Computed values

| compound | symmetry | system | expt. | functional | remark | calculated energy gap [eV] |
|---|---|---|---|---|---|---|
| WTa | No. 65 | (100)-oriented surface, 4.9 Å film | - | PBEsol | - | 0.0 |
| SnHfSiO6 | P2 | - | - | PBEsol | - | 3.5 |
| AlSc₂Ga₃N₆ | No. 157 | (101̄0)-oriented surface, 9.9 Å film | - | PBE | - | 2.0 |
| CdI2-type PtO₂ | - | nanosheet, 1 layer | PtO2 (P-3m1): band gap 1.8 eV (nanostructure, quoted from Jin et al.) | vdW-DF-C09 | - | 1.7 |
| ordered Sr₂Mg₀.₅Zn₀.₅B₂O₆ | No. 12 | - | - | HSE06@PBE | - | 6.0 |
| MgCd₂S₃ | No. 156 | (112̄0)-oriented surface, 4.1 Å film | - | HSE06@PBE | - | 3.5 |
| ordered YAl₀.₅Ga₀.₅O₃ | No. 148 | - | - | PBEsol | - | 5.0 |
| InSc₂N₃ | No. 164 | - | - | PBE | - | 1.0 |
| HfSnGe₂ | No. 160 | (112̄0)-oriented surface, 6.5 Å film | - | PBE | - | 0.0 |
| ZrSrO₂ | No. 160 | (112̄0)-oriented surface, 5.5 Å film | - | PBEsol | doubtful: the gap is so narrow that the bands may be crossed or inverted | 0.1 |
| anatase HfO₂ | - | (100)-oriented surface, 6.0 Å film | HfO2 (phase not stated): band gap 6.0 eV (gate oxide) | PBEsol | - | 3.9 |
| ordered Mg₀.₅Zn₀.₅O | No. 160 | - | Mg0.5Zn0.5O (alloy): band gap 4.5 eV (film, metastable solid solution) | PBE | - | 1.6 |
| Al₂CTe | - | slab model of the (112̄0) surface, about 7 Å thick (on the ordered crystal's own axes), with S for the outermost Te | - | HSE06 | - | 1.8 |
| β-Sn₃N₄ | - | (0001)-oriented surface, 5.2 Å film | bulk Sn3N4 (γ, spinel, Fd-3m): band gap 1.6 eV (direct, approximate) | LDA | doubtful: the gap is so narrow that the bands may be crossed or inverted | 0.0 |
| ordered CdS₀.₂₅Se₀.₂₅Te₀.₅ | No. 8 | (010)-oriented surface, 11.0 Å film | - | PBEsol | - | 1.2 |
| wurtzite GaN | P63mc | - | band gap 3.4 eV (2H) | HSE06@PBE | - | 3.2 |
| hexagonal LaCl₃ | - | (0001)-oriented surface, 6.5 Å film | bulk LaCl3 (P63/m): band gap 7.0 eV | HSE06 | - | 5.4 |
| B20 NiSi | No. 198 | (001)-oriented surface, 4.5 Å film | bulk NiSi (Pnma): band gap 0 eV (a metal, no gap) | optB86b-vdW | - | 0.0 |
| Sn2GeSe6 | C2/m | - | - | HSE06@PBE | - | 0.8 |
| ordered Si₀.₅Sn₀.₅ | No. 186 | - | - | HSE06@PBE | - | 0.7 |
| ordered In₀.₅Ga₀.₅S₀.₅Se₀.₅ | No. 156 | nanosheet, 1 layer | - | HSE06@PBE | - | 2.1 |
| ordered Hf₀.₅Ti₀.₅Si | No. 31 | (100)-oriented surface, 9.2 Å film | - | PW91 | - | 0.0 |
| Pd2Si | P-62m | (10-10) surface, 11.1 Å film | bulk Pd2Si (P-62m): band gap 0 eV (a metal, no gap) | r²SCAN | - | 0.0 |
| Zn₂Cs₂B₂AsP₃O₁₆ | No. 1 | - | - | PBE | - | 4.6 |
| orthorhombic CrYO₃ | - | - | - | LDA | not the ground state | 0.9 |
| ordered Ge₀.₅Si₀.₅O₂ | No. 65 | (010)-oriented surface, 12.3 Å film | - | PBEsol | - | 2.4 |
| ordered Ga₀.₅AlIn₀.₅O₃ | No. 146 | - | - | HSE06@PBE | - | 4.9 |
| GaIn₅Te₄Se₂ | - | nanosheet | - | AM05 | - | 1.5 |
| Al2BN3 | Amm2 | - | - | HSE06@PBE | - | 3.6 |
| CaCl2 | R-3m | - | CaCl2 (Pnnm): band gap 10.5 eV (single crystal, XPS and quantum yield) | HSE06@PBE | - | 6.9 |
| FeNi | No. 59 | (100)-oriented surface, 7.5 Å film | - | PBEsol | - | 0.0 |
| ordered Sc₀.₇₅Al₀.₂₅N | No. 12 | (010)-oriented surface, 6.2 Å film | - | HSEsol | - | 2.1 |